Simulation summary

sodium thallium gallium fluoride (NaTl2GaF6) in Fm-3m by DFT-r2SCAN => n-type DOS effective mass 1.2 m_0, conduction band effective density of states Nc at 300 K 3.2e+19 cm⁻³, energy separation between the two lowest conduction bands 1.15 eV, hole mass 1.9 m_0, mdh* 11 m_0, 300 K effective density of valence-band states NV 8.8e+20 cm⁻³
C4H12F10N2Th2 in P2_1/c by r²SCAN+rVV10 => volume per atom 9.2 Å3/atom [experiment: volume 9.34 Å³/atom (150 K, diffraction)]
sodium ruthenium oxide (Na3RuO4) in C2/m by DFT-r2SCAN => mean Bader atomic volume of sodium 7.9 Å3, mean Bader atomic volume of ruthenium 10.3 Å3, mean Bader atomic volume of oxygen 14.8 Å3
Na(NO3)2(O2) in P-1 by r²SCAN+rVV10 => hole mass mh at 10 degrees from [1−1−1] 2.9 m_0, hole mass mh at 15 degrees from [110] 7.7 m_0